{"formula": "TiGe3O8", "sg": "C2/m, no. 12", "xc": "DFT-HSE06", "calculated direct band gap [eV]": 3.747}
{"formula": "ordered ZnS0.75Te0.25", "sg": "Cm, no. 8", "case": "at 8 GPa", "xc": "HSE06@PBE", "calculated direct band gap [eV]": 1.999}
{"formula": "ordered In0.4Ga0.6As", "sg": "R3m, no. 160", "case": "+2% biaxial strain in the (0001) plane", "xc": "DFT-r2SCAN", "calculated direct band gap [eV]": 0.222, "expt.": "In0.4Ga0.6As (alloy, F-43m): band gap 0.9 eV (polycrystal, direct, n-type, extrapolated to 0 K, optical absorption)"}
{"formula": "Hf2ZrS6", "sg": "C2/m, no. 12", "case": "-0.5% biaxial strain in the (001) plane", "xc": "HSE06@PBE", "calculated direct band gap [eV]": 1.905}
{"formula": "ZnSiO3", "sg": "Ibam, no. 72", "case": "+2% biaxial strain in the (100) plane", "xc": "DFT-r2SCAN", "calculated direct band gap [eV]": 4.019}
{"formula": "beta-GaN", "xc": "DFT-PBEsol", "calculated direct band gap [eV]": 1.730, "expt.": "band gap 3.3 eV (zincblende, 0 K)"}
{"formula": "Ruddlesden-Popper Sr2TiO4", "sg": "I4/mmm", "xc": "DFT-HSE06", "calculated direct band gap [eV]": 3.614}
{"formula": "SiO2", "sg": "P1, no. 1", "case": "+1% biaxial strain in the (001) plane", "xc": "HSE06@PBE", "calculated direct band gap [eV]": 7.457, "expt.": "unstrained SiO2 (P42/mnm): optical gap 8.75 eV (single crystal, 290 K, optical absorption threshold)"}
{"formula": "Li2TaNbO6", "sg": "C2, no. 5", "case": "-0.75% biaxial strain in the (001) plane", "xc": "DFT (LDA)", "calculated direct band gap [eV]": 3.711}
{"formula": "GaAl2As3", "sg": "P3m1, no. 156", "case": "+0.5% biaxial strain in the (0001) plane", "xc": "GLLB-SC", "calculated direct band gap [eV]": 1.812}
{"formula": "LaLuAl2O6", "sg": "I-42m, no. 121", "case": "-2% biaxial strain in the (001) plane", "xc": "DFT-PBEsol", "calculated direct band gap [eV]": 3.602}
{"formula": "SnPtS4", "sg": "P2/m, no. 10", "xc": "DFT-HSE06", "calculated direct band gap [eV]": 1.762}
{"formula": "HfZrTi2O8", "sg": "C2/m, no. 12", "xc": "WC", "calculated direct band gap [eV]": 2.123}
{"formula": "SnSeS", "sg": "P1, no. 1", "case": "-0.5% biaxial strain in the (001) plane", "xc": "PBE+D3(BJ)", "calculated direct band gap [eV]": 0.981}
{"formula": "ZrSSe", "case": "nanosheet", "xc": "DFT-r2SCAN", "calculated direct band gap [eV]": 1.604}
{"formula": "TiSTe", "case": "nanosheet, on the lattice of HfSTe", "xc": "HSEsol", "calculated direct band gap [eV]": 0.543}